Simulation summary

compound  space group  case  method  result  expt.
Mn₇SiO₁₂  I4₁/acd  -  PBE0  bulk modulus 192 GPa  -
ZrIrSn  P6̄2c  -  optB86b-vdW  lattice constant a 7.353 Å; lattice constant c 7.342 Å  a = 7.321, c = 7.322 Å (single crystal, single-crystal X-ray diffraction)
Na₂ZnGe₂Se₆  I4/mcm  -  HSE06+D3  computed band gap 2.2 eV  Na2ZnGe2Se6 (tetragonal): band gap = 2.36 eV
LaVO4  P21/c  on the r2SCAN structure  DD-r2SCANH with spin-orbit coupling  computed band gap 6.1 eV  band gap = 3.5 eV (monoclinic monazite, powder)
CaF₂  Fm3̄m  -  vdW-DF3-opt2  lattice constant a 5.442 Å  a = 5.463 Å
monoclinic B₂S₃  P2₁/c  -  r2SCAN+rVV10  lattice constant a 3.961 Å; lattice constant b 10.724 Å; lattice constant c 18.718 Å; cell angle β 97.88 degrees  -
half-Heusler TiCoSb  -  -  optB86b-vdW  isotropic shear modulus 77.7 GPa; isotropic Young's modulus 199 GPa; isotropic Poisson's ratio 0.279; elastic constant C11 272 GPa; elastic constant C12 88.3 GPa; elastic constant C13 88.3 GPa  Young's modulus = 196 GPa (half-Heusler, polycrystal, spark plasma sintered, PEM)
orthorhombic Sb₂Se₃  -  -  HSE06+D3  volume 26 Å³/atom  volume = 26.92 Å³/atom (diffraction)
SrCu₂O₂  I4₁/amd  structure from r2SCAN relaxation  CAM-B3LYP  computed band gap 6.1 eV  band gap = 3.3 eV (298 K)
YbTe  Fm-3m  -  OFR2  volume 29 Å³/atom  volume = 32.31 Å³/atom (diffraction)
rock-salt BaS  -  -  AM05  volume 32 Å³/atom  volume = 32.58 Å³/atom (diffraction)
CdI2-type GeI2  P-3m1  on the r2SCAN+rVV10 structure  r2SCAN0  computed least direct gap 3.42 eV  band gap = 2.59 eV (optical measurement)